DFT results

crystal & space group & theory & remark & highest Γ-point phonon frequency [cm^-1] & experiment \\
\hline
FeBa$_{2}$H$_{6}$ & Fm$\bar{3}$m, #225 & PET-OMat-S (machine-learned potential) & without LO-TO splitting & 1572 & - \\
Zr$_{3}$GeN & Cmcm, #63 & DFT-PBEsol & without LO-TO splitting & 560 & - \\
CuCsAs & C2/m, #12 & DFT-PBEsol & without LO-TO splitting & 309 & - \\
NaRbFrSb & P$\bar{3}$m1, #164 & DFT-PBEsol & without LO-TO splitting & 137 & - \\
PdPtCo$_{2}$ & P4/nmm, #129 & DFT-PBEsol & without LO-TO splitting & 279 & - \\
tetragonal Cr$_{2}$FePtNi$_{2}$ & P4mm, no. 99 & MACE-MPA-0 (machine-learned potential) & without LO-TO splitting & 260 & - \\
WCrB$_{4}$ & P6/mmm, #191 & PET-OMat-S (machine-learned potential) & without LO-TO splitting & 885 & - \\
sellaite (magnesium difluoride) & - & DFT-PBEsol & without LO-TO splitting & 507 & highest zone-centre phonon = 515 cm⁻¹ (polarized Raman scattering at room temperature) \\